Q: What does HSE06 give for a substitutional calcium impurity at the barium site (16-fold site) in Al6Ba5 (#187) (1 in 15)?
A: The average DOS within approximately ±0.4 eV of the Fermi level is 0.566 states/eV per atom.

Q: What does vdW-DF-C09 give for neutral antisite yttrium on the lanthanum sublattice in La2Pt2Y (#127) (30-atom cell)?
A: The average DOS within approximately ±0.4 eV of the Fermi level is 0.975 states/eV per atom.

Q: What does r2SCAN+SOC give for HfNi3Si5Ti3 (#6)?
A: The average DOS within approximately ±0.4 eV of the Fermi level is 0.626 states/eV per atom.

Q: What does r2SCAN give for a substitutional iridium impurity at the cobalt site in Co3V (#221) (1 in 24)?
A: The average DOS within approximately ±0.4 eV of the Fermi level is 0.790 states/eV per atom.

Task: estimate the MS-PBEl result for the neutral carbon self-interstitial in CCr4N3Nb4 (#38) (24-atom cell).
Answer: average DOS within approximately ±0.4 eV of the Fermi level 0.377 states/eV per atom

Q: What does r2SCAN give for a substitutional bismuth impurity at the titanium site in B2 CoTi (#221) (1 in 16)?
A: The average DOS within approximately ±0.4 eV of the Fermi level is 0.606 states/eV per atom, the electron spin polarization in an energy window around EF is 67.63 %, the net magnetic moment of the simulation cell (spin only) is 15.88 Bohr magnetons and the maximum atom-resolved spin moment is 1.463 Bohr magnetons.

Task: estimate the PBEsol result for a neutral Cu vacancy in Pt2CuAl (Pmmm) (32-atom cell).
Answer: average DOS within approximately ±0.4 eV of the Fermi level 0.276 states/eV per atom

Q: What does r2SCAN give for a neutral vacant gold site (site 5 of 7) in Au12CuIn3 (#38) (32-atom cell)?
A: The average DOS within approximately ±0.4 eV of the Fermi level is 0.311 states/eV per atom.

Task: estimate the PBEsol result for Ge substituting for Si (next to 4 Si, 7 Ti and 1 V) in Ti7VSi8 (Pmmm) (1 in 16).
Answer: average DOS within approximately ±0.4 eV of the Fermi level 0.630 states/eV per atom

Task: estimate the LDA result for MnNi3Se4 (#215).
Answer: average DOS within approximately ±0.4 eV of the Fermi level 0.674 states/eV per atom

Task: estimate the HSE06 result for Zr substituting for V in V2AlC MAX phase (P63/mmc) (1 in 16).
Answer: average DOS within approximately ±0.4 eV of the Fermi level 0.394 states/eV per atom

Task: estimate the TASK result for Nb3Ta4 (#12).
Answer: average DOS within approximately ±0.4 eV of the Fermi level 1.234 states/eV per atom

Task: estimate the PBEsol result for a substitutional copper impurity at the palladium site (next to 4 In, 6 Pd and 4 Zn) in In2Pd3Zn (#123) (1 in 12).
Answer: average DOS within approximately ±0.4 eV of the Fermi level 0.355 states/eV per atom

Task: estimate the vdW-DF-C09 result for a neutral Si vacancy (site 4 of 10) in GeSi13C2 (Cm) (32-atom cell) (remark: doubtful: a label or description may not fit the structure that was computed).
Answer: average DOS within approximately ±0.4 eV of the Fermi level 0.152 states/eV per atom

Q: What does LDA give for Hf3MnN (#63)?
A: The average DOS within approximately ±0.4 eV of the Fermi level is 0.887 states/eV per atom.

Q: What does TPSS give for Pt5SbSn (#123)?
A: The average DOS within approximately ±0.4 eV of the Fermi level is 0.383 states/eV per atom.

Task: estimate the r2SCAN+rVV10 result for a neutral Zn interstitial in LaCo2Zn5 (Immm) (32-atom cell).
Answer: average DOS within approximately ±0.4 eV of the Fermi level 0.626 states/eV per atom

Task: estimate the PBEsol result for Ag substituting for Pt in Ca3PtZn3 (P-1) (1 in 4).
Answer: average DOS within approximately ±0.4 eV of the Fermi level 0.618 states/eV per atom

Q: What does HSE06 give for GeLa6Te5 (#12)?
A: The average DOS within approximately ±0.4 eV of the Fermi level is 0.421 states/eV per atom.

Q: What does PBEsol give for Ag2Au3Hg2Mg2 (#8)?
A: The average DOS within approximately ±0.4 eV of the Fermi level is 0.261 states/eV per atom.

Q: What does r2SCAN-L give for Fe2B (I4/mcm)?
A: The average DOS within approximately ±0.4 eV of the Fermi level is 0.659 states/eV per atom, the electron spin polarization in an energy window around EF is -19.62 % and the maximum atom-resolved spin moment is 2.017 Bohr magnetons.
Measurements on it find an ordered moment of 1.9 μB (tetragonal CuAl2-type, for Fe).

Q: What does PBEsol give for neutral antisite yttrium on the indium sublattice in Au2In3PtY3 (#157) (27-atom cell)?
A: The average DOS within approximately ±0.4 eV of the Fermi level is 0.531 states/eV per atom.

Q: What does TM give for Al2CuY (#12)?
A: The average DOS within approximately ±0.4 eV of the Fermi level is 0.522 states/eV per atom.

Q: What does r2SCAN give for a substitutional tin impurity at the germanium site in BaGeNi2 (#194) (1 in 8)?
A: The average DOS within approximately ±0.4 eV of the Fermi level is 0.676 states/eV per atom.

Task: estimate the OFR2 result for a neutral Mg vacancy in MgYAgCu (F-43m) (32-atom cell).
Answer: average DOS within approximately ±0.4 eV of the Fermi level 0.654 states/eV per atom

Task: estimate the LDA result for Fe substituting for Rh in Mg4RhCu3 (P4/mmm) (1 in 4).
Answer: average DOS within approximately ±0.4 eV of the Fermi level 0.450 states/eV per atom, electron spin polarization in an energy window around EF -15.38 %, net magnetic moment of the simulation cell (spin only) 2.28 Bohr magnetons and maximum atom-resolved spin moment 2.243 Bohr magnetons

Task: estimate the PBEsol result for a neutral vacant hafnium site in GaHfMn4 (#216) (24-atom cell).
Answer: average DOS within approximately ±0.4 eV of the Fermi level 1.315 states/eV per atom, electron spin polarization in an energy window around EF 12.32 %, net magnetic moment of the simulation cell (spin only) 3.504 Bohr magnetons and maximum atom-resolved spin moment 0.694 Bohr magnetons

Q: What does r2SCAN give for LuCuAl (P31m)?
A: The average DOS within approximately ±0.4 eV of the Fermi level is 0.461 states/eV per atom.

Task: estimate the OFR2 result for CdIn4Sn4 (Cm).
Answer: average DOS within approximately ±0.4 eV of the Fermi level 0.488 states/eV per atom

Q: What does PBEsol give for CaLiSi2 (#62)?
A: The average DOS within approximately ±0.4 eV of the Fermi level is 0.293 states/eV per atom.

Task: estimate the r2SCAN+rVV10 result for CLaZn (#12).
Answer: average DOS within approximately ±0.4 eV of the Fermi level 0.658 states/eV per atom

Task: estimate the optB88-vdW result for a substitutional lutetium impurity at the yttrium site (next to 2 Sb, 1 Sn and 3 Te) in Sb3SnTe4Y8 (#166) (6.25% Lu).
Answer: average DOS within approximately ±0.4 eV of the Fermi level 0.352 states/eV per atom